Calculations on Ag1 Ga2 Pt1 Ti2 in P-6m2 with GGA-PBEsol yield a V/N of 15.4 Å³/atom.
Calculations on Ba6 O8 Zr1 in Fm-3m with r²SCAN+D3(BJ) yield a V/N of 20.6 Å³/atom.
With PET-OMat-S+D3(BJ) (machine-learned potential), we obtain for NaLi2InP2 in P-3m1 a V/N of 16.4 Å³/atom.
With HSE, we obtain for Al1 Au3 in P4/mmm a V/N of 16.9 Å³/atom.
Calculations on BaAgO2 in P4/mmm with r²SCAN-L yield a V/N of 16.8 Å³/atom.
When WP2 (Cmc21) is measured, the volume is 14.64 Å³/atom (diffraction). Calculations on β-tungsten diphosphide with MACE-MPA-0 (machine-learned potential) yield a V/N of 14.6 Å³/atom.
Calculations on La1 Se8 Y3 in Cm with HSE yield a V/N of 27.4 Å³/atom.
With GGA-PBEsol, we obtain for Mo1 Ta3 W2 in P2/m a V/N of 16.5 Å³/atom.
With r²SCAN, we obtain for Cd1 O2 Rb2 in Ibam a V/N of 21.3 Å³/atom.
With optB86b-vdW, we obtain for HfAuCuZn in F-43m a V/N of 16.1 Å³/atom.
With GGA-PBEsol, we obtain for Ge5 Si1 in I-4m2 a V/N of 22.3 Å³/atom.
Calculations on Ba1 I1 Lu1 O6 in P312 (+3% biaxial strain in the (0001) plane) with PBEsol+D3(BJ) yield a V/N of 16.7 Å³/atom.
With GGA-PBEsol, we obtain for Ga5 P3 Se3 in Pmm2 a V/N of 22.0 Å³/atom.
With r²SCAN, we obtain for YZrAg2 in Amm2 a V/N of 22.2 Å³/atom.
Calculations on Ag1 Hf1 Mg1 Zr1 in P4mm with LDA yield a V/N of 19.6 Å³/atom.
Calculations on Ru2Pt in I4/mmm with MACE-MPA-0 (machine-learned potential) yield a V/N of 14.6 Å³/atom.
With LDA, we obtain for Cd2 S3 Se3 Zn4 in P3m1 a V/N of 21.8 Å³/atom.
With r²SCAN+rVV10, we obtain for Al2 Co1 in Fm-3m a V/N of 14.6 Å³/atom.
With SevenNet-0 (machine-learned potential), we obtain for Al2 Cu1 I1 Se3 in Cm (at 2 GPa) a V/N of 24.7 Å³/atom.
Calculations on InAlN2 in Pmc21 (-1.6% biaxial strain in the (010) plane) with r²SCAN yield a V/N of 12.5 Å³/atom.
Calculations on ZrNbN2 in C2/m with r²SCAN-L yield a V/N of 11.4 Å³/atom.
With r²SCAN+SOC, we obtain for Cd1 Cu1 Hf1 in P4/nmm a V/N of 18.5 Å³/atom.
With LDA, we obtain for rock-salt MgSe in Fm-3m (-2% uniaxial strain along [111]) a V/N of 19.9 Å³/atom.
With HSE, we obtain for Sn3GeO8 in R-3 a V/N of 10.3 Å³/atom.